Computed values

In experiments on Cu3N (Pm-3m), the volume is 13.87 Å³/atom (diffraction). At the revPBE level, copper(I) nitride (Pm3̄m, cubic) shows a volume per atom of 14.4 Å³/atom.
In experiments on AgF (Fm-3m), the volume is 14.89 Å³/atom (diffraction). According to revPBE+D3, rock salt silver(I) fluoride (Fm3̄m, cubic) has a volume per atom of 15.6 Å³/atom.
In experiments on CrPt3 (Pm-3m), the volume is 14.52 Å³/atom (diffraction). According to optB86b-vdW, L12-ordered CrPt₃ has a volume per atom of 14.7 Å³/atom.
Measurements on OsO2 (P42/mnm) find a volume of 10.75 Å³/atom (diffraction). At the BEEF-vdW level, osmium dioxide (P4₂/mnm, tetragonal) shows a volume per atom of 11.0 Å³/atom.
At the revPBE+D3 level, Fe3C-type Pd₃Si shows a volume per atom of 14.0 Å³/atom.
Experiment gives Pb2MnO4 (P-421c) a volume of 14.98 Å³/atom (diffraction). According to DFT-PBE, Pb₂MnO₄ (P4̄2₁c, tetragonal) has a volume per atom of 15.8 Å³/atom.
Experiment gives Cs2AgSbCl6 (Fm-3m) a volume of 30.32 Å³/atom (213 K, diffraction). At the PBE+D3 level, cesium silver antimony chloride double perovskite shows a volume per atom of 30.6 Å³/atom.
Experiment gives TiNi3 (P63/mmc) a volume of 11.67 Å³/atom (diffraction). According to MS2, η-TiNi₃ has a volume per atom of 11.3 Å³/atom.
Experimentally, La3LuSe6 (Pnnm) has a volume of 26.68 Å³/atom (193 K, diffraction). According to PBE+D3, La₃LuSe₆ (Pnnm, orthorhombic) has a volume per atom of 26.5 Å³/atom.
When BaIrO3 (Pm-3m) is measured, the volume is 13.79 Å³/atom (diffraction). At the DFT (LDA) level, cubic perovskite barium iridate shows a volume per atom of 12.4 Å³/atom.
In experiments on Cs2AgInCl6 (Fm-3m), the volume is 28.68 Å³/atom (213 K, diffraction). According to vdW-DF2, Cs2AgInCl6 double perovskite (Fm-3m) has a volume per atom of 31.6 Å³/atom.
According to optB86b-vdW, Sc₂Al (P6₃/mmc, hexagonal) has a volume per atom of 20.9 Å³/atom.
According to DFT-PBEsol, Na₆Si₃OS₈ (P2₁/c, monoclinic) has a volume per atom of 21.8 Å³/atom.
Experimentally, Mg4Ta2O9 (P-3c1) has a volume of 10.82 Å³/atom (diffraction). According to vdW-DF2, corundum-type Mg₄Ta₂O₉ (P3̄c1, trigonal) has a volume per atom of 11.4 Å³/atom.
According to vdW-DF-cx, CdI2-type titanium dichloride has a volume per atom of 19.1 Å³/atom.
In experiments on Ni2VSn (Fm-3m), the volume is 13.74 Å³/atom (diffraction). At the optB88-vdW level, Heusler Ni2VSn (Fm-3m) shows a volume per atom of 13.8 Å³/atom.
In the lab, YbIn3 (Pm-3m) shows a volume of 24.60 Å³/atom (diffraction). According to PBE+D3, YbIn3 (Pm-3m) has a volume per atom of 24.0 Å³/atom.
According to DFT-PBE, γ-germanium(IV) nitride (Fd3̄m, cubic) has a volume per atom of 10.3 Å³/atom.
Experimentally, ZnAs2 (P21/c) has a volume of 23.29 Å³/atom (diffraction). According to DFT-r2SCAN, monoclinic zinc diarsenide has a volume per atom of 23.3 Å³/atom.
At the DFT-PBEsol level, beta-pyrochlore CsOs₂O₆ shows a volume per atom of 14.4 Å³/atom.
Experimentally, BaFeF4 (Cmc21) has a volume of 15.33 Å³/atom (diffraction). At the r²SCAN0 level, BaFeF₄ (Cmc2₁, orthorhombic) shows a volume per atom of 15.1 Å³/atom.
When NaBF4 (Cmcm) is measured, the volume is 12.11 Å³/atom (diffraction). According to DFT-PBEsol, ferruccite (sodium fluoroborate) has a volume per atom of 12.2 Å³/atom.
In the lab, YB2 (P6/mmm) shows a volume of 12.12 Å³/atom (diffraction). At the vdW-DF2 level, AlB2-type yttrium diboride shows a volume per atom of 12.5 Å³/atom.
According to LAK, RbCuZrSe₃ (Cmcm, orthorhombic) has a volume per atom of 26.3 Å³/atom.
When ErFeO3 (Pnma) is measured, the volume is 11.15 Å³/atom (diffraction). According to r²SCAN0, erbium orthoferrite (Pnma, orthorhombic) has a volume per atom of 10.9 Å³/atom.
Experimentally, AgAlS2 (I-42d) has a volume of 20.80 Å³/atom (diffraction). According to DFT-PBE, chalcopyrite AgAlS2 (I-42d) has a volume per atom of 21.7 Å³/atom.
In the lab, K2SO4 (Pnma) shows a volume of 15.17 Å³/atom (50 K, diffraction). According to DFT-r2SCAN, K2SO4 (Pnma) has a volume per atom of 15.3 Å³/atom.
When HgCl2 (Pnma) is measured, the volume is 27.37 Å³/atom (diffraction). According to optB86b-vdW, mercury(II) chloride (Pnma, orthorhombic) has a volume per atom of 27.1 Å³/atom.
When BaTiO3 (P4mm) is measured, the volume is 12.81 Å³/atom (298 K, diffraction). According to B3LYP, tetragonal BTO (P4mm, tetragonal) has a volume per atom of 13.6 Å³/atom.
In the lab, NdGaO3 (Pnma) shows a volume of 11.44 Å³/atom (diffraction). According to LAK, NGO (Pnma, orthorhombic) has a volume per atom of 11.9 Å³/atom.
In the lab, InSb2S4Cl (C2/m) shows a volume of 24.32 Å³/atom (293 K, diffraction). At the B3LYP level, InSb₂S₄Cl (C2/m, monoclinic) shows a volume per atom of 28.7 Å³/atom.
Measurements on KZnF3 (Pm-3m) find a volume of 13.29 Å³/atom (diffraction). According to BLYP, perovskite KZnF3 (Pm-3m) has a volume per atom of 14.4 Å³/atom.